sodium thallium zinc phosphide NaTlZn₂P₂ (P-3m1) | r2SCAN meta-GGA | directionally averaged hole effective mass (harmonic mean): 0.229 mₑ | Hill shear modulus: 29.66 GPa | aggregate Young's modulus Y (VRH): 73.62 GPa | elastic stiffness constant C11: 141.3 GPa | elastic stiffness constant C12: 45.85 GPa
Ti-Co-Ir-Al compound TiCoIrAl (P4₂22) | r2SCAN meta-GGA | elastic stiffness constant C13: 150.9 GPa | elastic stiffness constant C33: 299.1 GPa | elastic stiffness constant C44: 126.4 GPa | largest local spin magnetic moment μ_spin: 1.336 μ_B | Poisson's ratio (Voigt–Reuss–Hill average): 0.283 | speed of sound (longitudinal, polycrystalline): 5.791 km s⁻¹
CeSF (P6₃/mmc) | DFT (PBEsol) | formation energy: -2.86 eV/atom
In₈As₇Sb (P-4m2), ε_biax = +1.2% in the (001) plane | HSE06 hybrid DFT | atomic volume: 29.5 Å³ per atom
barium copper antimonide BaCu₂Sb₂ (P4/nmm) | r2SCAN meta-GGA | lattice constant a: 4.686 Å | c: 10.75 Å | density: 7.144 g/cm³ | nearest-neighbor distance averaged over all atoms: 2.839 Å
MnSe₅F (P1) | r²SCAN+rVV10 (remark: doubtful: it includes the strain energy of another functional's geometry) | formation energy: -0.55 eV/atom
B6As5Sb (Cm), -1% biaxial strain in the (001) plane | r2SCAN meta-GGA | me*: 0.29 mₑ
titanium vanadium oxide Ti₃VO₈ (Immm), ε_biax = +0.75% in the (100) plane | r2SCAN meta-GGA | largest local spin magnetic moment μ_spin: 0.970 μ_B | strain energy: 1.199 meV atom⁻¹ | mean in-plane normal stress in the tension-positive convention: 2.795 GPa
Mo4V5CrCo2 (C2/m) | PET-OMat-S (machine-learned potential) | formation energy: 0.00 eV/atom
Sn₄SSeTe₂ (C2/m) | DFT (PBEsol) | formation energy: -0.36 eV/atom
In-Ru compound In₂Ru (P4/mmm) | r2SCAN meta-GGA | density: 8.657 g/cm³ | nearest-neighbor distance averaged over all atoms: 2.743 Å | lattice constant a: 4.563 Å | c: 3.046 Å | ⟨dNN⟩ (Ru site, 10-fold coordination): 2.804 Å
La₂CAt₂ (P-3m1) | HSEsol | calculated band-gap energy: 0.89 eV
Cu-In-Ni-Sn compound CuInNiSn₂ (P3m1) | SG4 | density of states within about 0.2 eV of the Fermi energy: 0.400 states/eV per atom
Ta₆ON₅ (I4/mmm) | SCAN | density of states within about 0.4 eV of the Fermi energy: 0.501 states/eV per atom
sodium calcium arsenide NaCaAs (F-43m) | DFT (PBEsol) (remark: doubtful) | directionally averaged hole effective mass (harmonic mean): 2.770 mₑ
Sb₂B₂P₃As (P3m1), constrained to the Al₂B₂P₃As lattice | DFT-LDA | density of states within about 0.2 eV of the Fermi energy: 0.315 states/eV per atom
AlPSiS (P3m1) | HSE06+D3 | elastic stiffness constant C33: 24.55 GPa | elastic stiffness constant C44: 4.18 GPa | Poisson's ratio (Voigt–Reuss–Hill average): 0.253
TaTiNi2 (P4/mmm) | PBEsol+DMFT | highest long-lived on-site d-electron moment in the paramagnetic (PM) phase: 0.259 μ_B | largest equal-time local magnetic moment of any d shell: 1.647 μ_B | mass enhancement m*/m: 1.262
SbBS (R-3m) | r²SCAN+rVV10 | density: 5.156 g/cm³ | nearest-neighbor distance averaged over all atoms: 2.377 Å | lattice constant a: 3.397 Å | c: 31.83 Å | ⟨dNN⟩ (S site, 3-fold coordination): 2.583 Å
Ag-Ni-Sn compound AgNi₃Sn₃ (Cm) | HISS | calculated band-gap energy: 0.00 eV
manganese boride MnB₄ (Immm), ε_biax = -1.2% in the (100) plane | r2SCAN meta-GGA | density of states within about 0.2 eV of the Fermi energy: 0.098 states/eV per atom | spin polarization near EF: -23.99 % | largest local spin magnetic moment μ_spin: 0.706 μ_B | strain energy: 5.468 meV atom⁻¹ | mean in-plane normal stress in the tension-positive convention: -9.997 GPa
HfTa2W8 (C2/m), +1.5% uniaxial strain along [001] | HSEsol | calculated band-gap energy: 0.00 eV
strontium copper oxide SrCu₂O₃ (Pmmn), uniaxial strain ε = -1% along [001] | DFT (PBEsol) | density of states within about 0.4 eV of the Fermi energy: 0.304 states/eV per atom | strain energy: 0.529 meV atom⁻¹ | longitudinal stress in uniaxial tension (+) or compression (−): -0.992 GPa
CdCsP₃O₆ (R3) | DFT (PBEsol) | low-frequency dielectric constant: 7.8
tin mercury sulfide SnHgS₂ (P3m1), 2 GPa | DFT (PBEsol) | calculated min. direct gap: 0.982 eV
Co-Pt-Fe compound Co₂Pt₂Fe (Imm2) | DFT (PBEsol) | density: 14.79 g/cm³ | nearest-neighbor distance averaged over all atoms: 2.464 Å | lattice constant a: 2.649 Å | unit cell dimension b: 3.556 Å | c: 13.45 Å | ⟨dNN⟩ (Fe site, 12-fold coordination): 2.598 Å
SrTiH4 (R-3m), at 4 GPa | HSE06 hybrid DFT (remark: without LO-TO splitting) | ω_max(Γ): 1611 1/cm
Sr3ZrFeRuO9 (P3m1) | HSE06 hybrid DFT | net spin moment: 0.27 μ_B/atom
cubic HfO2 (Fm-3m) | DFT (PBEsol) | Hill shear modulus: 120.7 GPa | aggregate Young's modulus Y (VRH): 315.4 GPa | elastic stiffness constant C11: 595.9 GPa | elastic stiffness constant C12: 110.4 GPa | elastic stiffness constant C44: 72.48 GPa; vs observed: HfO2 (P21/c): shear modulus 109.2 GPa (powder, sonic resonance at room temperature); HfO2 (monoclinic, P21/c): Young's modulus 240 GPa (298 K)
Y₂Ge₂O₇ (C2/c) | r2SCAN meta-GGA | ⟨dNN⟩ (Y site, 5-fold coordination): 2.259 Å
NaClF (I4/mmm) | RPA@r²SCAN | formation energy: -1.94 eV/atom
GaAl₅As₅Se (P1) | PET-OMat-S (machine-learned potential) | atomic volume: 19.0 Å³ per atom